First-principles data

Crystal & Symmetry & Case & expt. & Functional & Volume per atom [Å3/atom] \\
\hline
intermetallic GdCo₃Pt₂ & P6/mmm & - & - & hybrid DFT (HSE06) & 16.8 \\
ordered Sn₀.₅Ge₁.₅C & P3m1 & +1.6% biaxial strain in the (0001) plane & - & OFR2 & 17.4 \\
tungsten indium oxide (WInO₄) & Cmmm & - & - & DFT (PBEsol) & 12.0 \\
titanium tungsten silicide (TiWSi) & P4/nmm & - & - & HISS & 15.3 \\
Pb2ZnO2I2 & C2/m & - & - & DFT-LDA & 22.6 \\
strontium magnesium antimonide (Sr₂MgSb₂) & Cmc2₁ & -1.6% uniaxial strain along [001] & - & AM05 & 33.2 \\
intermetallic WRh & Pmma & - & - & optB86b-vdW & 14.6 \\
cadmium selenide (CdSe) & P3₂21 & - & CdSe (P63mc): volume 28.05 Å³/atom (diffraction) & DFT-LDA & 23.5 \\
scandium indium aluminum oxide (ScInAl₂O₆) & P-3m1 & at 12 GPa & - & DFT (r2SCAN) & 10.1 \\
Cd₂HgSeTe₂ & Cm & - & - & Stillinger-Weber (force field) & 31.7 \\
ordered PbCdS₁.₅Te₀.₅ & Cm & -0.8% uniaxial strain along [010] & - & PET-MAD-S 1.6 (machine-learned potential) & 26.1 \\
delta′-Ti₂N & - & -2% biaxial strain in the (100) plane & unstrained Ti2N (I41/amd): volume 12.58 Å³/atom (diffraction) & DFT (PBEsol) & 12.0 \\
Cu₃AsO₂Se₂ & C2 & - & - & DFT (PBEsol) & 15.4 \\
As2SSe2 & R-3m & - & - & r²SCAN+D3(BJ) & 22.0 \\
ordered AgInSe₀.₅S₁.₅ & Pm & - & - & PET-OMat-S (machine-learned potential) & 26.6 \\
Al₄ZrSiO₁₀ & Amm2 & - & - & rigid-ion Morse (force field) & 10.2 \\
GaAlO3 & R3m & at 1.5 GPa & - & PBEsol+D3 & 10.0 \\
tantalum zirconium molybdenum phosphide (TaZrMo₂P₄) & Amm2 & - & - & hybrid DFT (HSE06) & 15.5 \\
MoN & P63/mmc & -1.2% biaxial strain in the (11-20) plane & unstrained MoN (P63mc): volume 10.01 Å³/atom (diffraction) & DFT (PBEsol) & 9.7 \\
ordered Mg₀.₃₇₅Cd₀.₁₂₅Zn₀.₅Te & P3m1 & - & - & DFT (r2SCAN) & 31.3 \\
ordered In₁.₅Ga₀.₅S₁.₅Se₁.₅ & R3 & - & - & DFT (r2SCAN) & 23.0 \\
RuSn2 & I4/mcm & +0.8% biaxial strain in the (100) plane & unstrained RuSn2 (I4/mcm): volume 19.37 Å³/atom (diffraction) & PET-OMat-S (machine-learned potential) & 20.3 \\
Ti2AgPdGa2 & P-6m2 & at 12 GPa & - & hybrid DFT (HSE06) & 14.6 \\
In3GaAsP3 & R3m & - & - & DFT (PBEsol) & 24.7 \\
SnSi₄C & Imm2 & - & - & DFT (PBEsol) & 18.3 \\
cristobalite-type PNO & I2₁2₁2₁ & -1.6% uniaxial strain along [100] & - & DFT (PBEsol) & 12.4 \\
B1 ScN & - & +3% biaxial strain in the (110) plane & unstrained ScN (Fm-3m): volume 11.39 Å³/atom (diffraction) & OFR2 & 11.8 \\
intermetallic NbRuCu & I4mm & - & - & r²SCAN-L & 14.7 \\
NbCoNiAl & F-43m & at 6 GPa & - & DFT (r2SCAN) & 12.9 \\
Rb₃TeF & Pm-3m & - & - & hybrid DFT (HSE06) & 34.3 \\
Hf₃PtS₃Se₅ & P3m1 & - & - & r²SCAN+rVV10 & 23.2 \\
V₂PdAsS₄ & P-3m1 & - & - & DFT (r2SCAN) & 16.6 \\